- ZrGeTe4 [Cmc21], [001] axis strained uniaxially by -2.4%: PBE+D3(BJ) volume 27.8 Å³ per atom [experiment: unstrained ZrGeTe4 (Cmc21): volume 29.04 Å³/atom (150 K, diffraction)]
- chromium silicide CrSi2 [Fm-3m]: WC volume 14.7 Å³ per atom [experiment: CrSi2 (P6422): volume 12.02 Å³/atom (diffraction)]
- yttrium scandium nitride YSc2N3 [P-3m1], [1-100] axis strained uniaxially by +1.6%: r²SCAN volume 12.6 Å³ per atom
- α-quartz SiO2 [P3221], biaxially strained by +1% in the (0001) plane: non-SCC DFTB (tight binding) volume 12.5 Å³ per atom [experiment: unstrained SiO2 (P3121): volume 12.56 Å³/atom (diffraction)]
- cubic ScN: LDA volume 10.9 Å³ per atom [experiment: volume 10.94 Å³/atom (diffraction)]
- Cu [Fm-3m]: LDA volume 11.0 Å³ per atom [experiment: volume 11.81 Å³/atom (diffraction)]
- B2 TaMo: EAM (force field) volume 16.7 Å³ per atom
- MgZnSiO4 [C2/m]: rigid-ion Morse (force field) volume 10.6 Å³ per atom
- intermetallic Cu2In [Amm2]: vdW-DF volume 17.2 Å³ per atom
- wurtzite CdS [P63mc], biaxially strained by +1% in the (10-10) plane: SevenNet-l3i5+D3(BJ) (machine-learned potential) volume 25.5 Å³ per atom [experiment: unstrained CdS (P63mc): volume 25.12 Å³/atom (diffraction)]
- calcium lead niobium oxide CaPbNb2O6 [Amm2]: GGA-PBEsol volume 12.7 Å³ per atom
- mercury zinc oxide HgZnO2 [Cmmm], [100] axis strained uniaxially by +3.6%: GGA-PBE volume 16.1 Å³ per atom
- GeSi3 [Pm]: SevenNet-l3i5 (machine-learned potential) volume 21.2 Å³ per atom
- Ag [R-3m]: GGA-PBEsol volume 16.6 Å³ per atom [experiment: Ag (Fm-3m): volume 17.06 Å³/atom (diffraction)]
- barium calcium molybdenum oxide Ba2CaMoO6 [Fm-3m], biaxially strained by +3% in the (001) plane: PET-OMat-S (machine-learned potential) volume 15.9 Å³ per atom [experiment: unstrained Ba2CaMoO6 (Fm-3m): volume 14.71 Å³/atom (diffraction)]
- Ga2AlPAs2 [I-4m2], biaxially strained by +1% in the (001) plane: GFN1-xTB (tight binding) volume 22.9 Å³ per atom